Within r²SCAN+U, Ba2FeVO5 (Cmmm) is found to have a highest magnetic moment on any atom of 3.33 Bohr magnetons, a magnetic polarization J of 0.00 T and a ferromagnetic stabilization energy relative to the lowest competing magnetic order of -35 meV per magnetic atom.
SrCa2WO6 (P2_1) was studied in r²SCAN, where its magnetic moment per atom equals 0.0 μ_B/atom.
Within r²SCAN, CsRbO (F-43m) is found to have an E_f of -1.1 eV/atom.
Li2PtI4 (Cmcm) was studied in r²SCAN+D4, where its mass density equals 5.28 g/cm^3.
Fe3Cr4Nb3O20 (Cmmm) was studied in r²SCAN+U, where its highest magnetic moment on any atom equals 4.00 Bohr magnetons, its magnetic polarization J equals 0.26 T, its Fermi-level spin polarization magnitude equals 100 % and its ferromagnetic stabilization energy relative to the lowest competing magnetic order equals -58 meV per magnetic atom.
Within HSE06, Li2TiN2 (P4_2/nnm) is found to have a calculated E_gap of 1.1 eV.
Within r²SCAN, BaPt3Al4 (P4/mmm) is found to have an E_f of -1.0 eV/atom.
Within r²SCAN, TlAg4CuSe3 (P2) is found to have a calculated E_gap of 0.2 eV.
Within PBE, Ba2LaCuTe4 (I-42d) is found to have a mass density of 6.14 g/cm^3, a decomposition energy ΔE_d (compound minus competing phases) of 74 meV/atom and a crystal binding energy relative to isolated atoms of 4.02 eV/atom.
Measurements on Sr2SiO4 (orthorhombic, Pnma) find a density of 4.506 g/cm³. Within r²SCAN, Sr2SiO4 (strontium orthosilicate) (P-3m1) is found to have a mass density of 4.29 g/cm^3, a decomposition energy ΔE_d (compound minus competing phases) of 109 meV/atom and a crystal binding energy relative to isolated atoms of 5.99 eV/atom.
Li2PtSb (P4/nmm) was studied in r²SCAN, where its mass density equals 8.39 g/cm^3, its decomposition energy ΔE_d (compound minus competing phases) equals 157 meV/atom, its crystal binding energy relative to isolated atoms equals 3.42 eV/atom and its D(E_F) equals 0.34 per eV per atom.
CaSiB2O6 (P1) was studied in r²SCAN, where its volume equals 10 Å3/atom.
Cs2TeSe4 (Cmcm) was studied in r²SCAN, where its volume equals 37 Å3/atom.
Within r²SCAN, Cs5CoCl4F4 (Pm) is found to have a calculated min. direct gap of 0.89 eV.
BaMgF4 (barium magnesium fluoride) (Cmc2_1) was studied in PBE0, where its magnetic moment per atom equals 0.0 μ_B/atom.
BaFe(SO4)2 (C2/m) (element: Fe) was studied in PBEsol+U+V, where its average Hubbard interaction ⟨U⟩ by the linear-response (LR) method equals 8.12 eV, its linear-response inter-site V averaged over the ligands equals 1.33 eV and its fraction of d character at the top of the valence band in PBEsol+U+V equals 10 %.
Within r²SCAN, mullite-type Bi2Ga4O9 is found to have a mass density of 7.14 g/cm^3, a decomposition energy ΔE_d (compound minus competing phases) of -21 meV/atom and a crystal binding energy relative to isolated atoms of 4.61 eV/atom.
Within HSE06, Ag3PSe4 (I-4) is found to have a calculated E_gap of 1.4 eV.
Within r²SCAN+D4, Sb2(NH3)NHCl12 (P1) is found to have a magnetic moment per atom of 0.0 μ_B/atom.
Within r²SCAN, VF3 (vanadium(III) fluoride) (R-3c) is found to have a calculated min. direct gap of 0.65 eV.
Measurements on SrCaSi (Pnma) find a volume of 30.63 Å³/atom (diffraction). Within LAK, SrCaSi (Pnma) is found to have a volume of 30 Å3/atom.
Within r²SCAN+rVV10, CrSnF8 (Cmmm) (remark: the magnetic order is undecided) is found to have a magnetic moment per atom of 0.2 μ_B/atom.
Within PBE, K4LiAlS4 (I222) is found to have an E_f of -1.3 eV/atom.
Experimentally, VP (P63/mmc) has a formation enthalpy of -255.2 kJ/mol (298 K, relative to red phosphorus). NiAs-type VP (P63/mmc) was studied in r²SCAN, where its E_f equals -0.9 eV/atom.